When Al4Sb3As (P-43m) is calculated with PBEsol, the bulk modulus B_0 is 58 GPa.
When rock-salt LaP (Fm-3m) is calculated with PBEsol, the bulk modulus B_0 is 78 GPa. In experiments on it, the bulk modulus is 67 GPa.
When BaAgSF (P4/nmm) is calculated with PET-OMAD-S (machine-learned potential), the bulk modulus B_0 is 57 GPa.
We ran PBEsol on rock-salt ScP and found that its bulk modulus B_0 is 104 GPa.
When zinc-blende CdSe is calculated with PBEsol, the bulk modulus B_0 is 52 GPa. In experiments on CdSe (wurtzite, P63mc), the bulk modulus is 53 GPa.
We ran PBE on RePt (Pmma) and found that its bulk modulus B_0 is 316 GPa.
When VGeSi (I4mm) is calculated with PBEsol, the bulk modulus B_0 is 164 GPa.
When CsCl-type PdCa is calculated with PET-OMAD-S (machine-learned potential), the bulk modulus B_0 is 60 GPa.
When diamond-cubic Ge (at 4 GPa) is calculated with PBEsol, the bulk modulus B_0 is 87 GPa. Experiment gives Ge (Fd-3m) at ambient pressure a bulk modulus of 77.2 GPa (isothermal).
When PbCdSe2 (R-3m) is calculated with LDA, the bulk modulus B_0 is 67 GPa.
We ran PBEsol on antifluorite K2Se (Fm-3m) and found that its bulk modulus B_0 is 18 GPa.
When WTiGe2Si2 (P4mm) is calculated with PBEsol, the bulk modulus B_0 is 169 GPa.
We ran PBEsol on MoH2 (I4/mmm) (on the lattice of TiH2) and found that its bulk modulus B_0 is 224 GPa.
When gray tin (Sn) (-2% (001) biaxial strain) is calculated with PBEsol, the bulk modulus B_0 is 47 GPa. In experiments on unstrained Sn (α (diamond cubic), Fd-3m), the bulk modulus is 42.6 GPa.
We ran PBEsol on RbKH2 (P4/mmm) and found that its bulk modulus B_0 is 14 GPa.
When TaNbC (P3m1) is calculated with r2SCAN, the bulk modulus B_0 is 253 GPa.